First-principles data

According to AM05, Ta3VC4 (Pm-3m) (-0.8% [001] uniaxial strain) has a N(E) within ~0.2 eV of EF of 0.438 states/eV per atom. According to TPSS, PdSn4 (Ccce) ((001)-plane biaxial strain: +1%) (remark: doubtful) has a N(E) within ~0.2 eV of EF of 0.407 states/eV per atom. According to BEEF-vdW, Ta5Rh (Cmmm) (+3% strain along [100], no Poisson relaxation) (remark: doubtful: the average over energy may be far from the value at the Fermi level itself, and can even change the other way) has a N(E) within ~0.2 eV of EF of 0.797 states/eV per atom. According to vdW-DF2, NbSn2 (P6_422) has a N(E) within ~0.2 eV of EF of 0.571 states/eV per atom. At the r2SCAN level, GdCuSi (P4/nmm) shows a N(E) within ~0.2 eV of EF of 0.328 states/eV per atom, a spin polarization near the Fermi level of 8.94 % and a maximum spin magnetic moment on a single atom of 6.888 μB. According to WC, Au2CuAl4 (C2/m) (at 1 gigapascals) has a N(E) within ~0.2 eV of EF of 0.286 states/eV per atom. At the PBEsol level, FeCo4In5 (P4/mmm) (+0.8% [110] uniaxial strain) shows a N(E) within ~0.2 eV of EF of 0.840 states/eV per atom, a spin polarization near the Fermi level of -14.62 %, a maximum spin magnetic moment on a single atom of 2.239 μB, an E(ε) − E(0) of 0.368 meV/atom and an applied uniaxial stress (σ > 0 for tension) of 1.087 GPa. At the BLYP level, Ni3AgPb2Bi (Cm) (lattice parameters set to Ni3AgSn2Bi values) shows a N(E) within ~0.2 eV of EF of 0.543 states/eV per atom. At the HSE06 level, IrNiZn6 (Pmm2) shows a N(E) within ~0.2 eV of EF of 0.242 states/eV per atom. According to r2SCAN, CsCoCl3 (P6_3/mmc) ((0001)-plane biaxial strain: +1.5%) has a N(E) within ~0.2 eV of EF of 1.232 states/eV per atom, a spin polarization near the Fermi level of -100 %, a maximum spin magnetic moment on a single atom of 2.590 μB and a mean biaxial stress (tension positive) of 0.750 GPa. When unstrained CsCoCl3 (P63/mmc) is measured, the ordered moment is 3.11 μB (single crystal, for Co, neutron diffraction). At the HSE12 level, Nb2W3 (R-3m) shows a N(E) within ~0.2 eV of EF of 0.382 states/eV per atom. According to BLYP, HfIr (P4/mmm) has a N(E) within ~0.2 eV of EF of 0.980 states/eV per atom, a mean magnitude of the group velocity on the Fermi surface of 4.171 10⁵ m/s, a C11 of 179.5 GPa, a C12 of 199.1 GPa, a C13 of 197.0 GPa and a C33 of 240.7 GPa.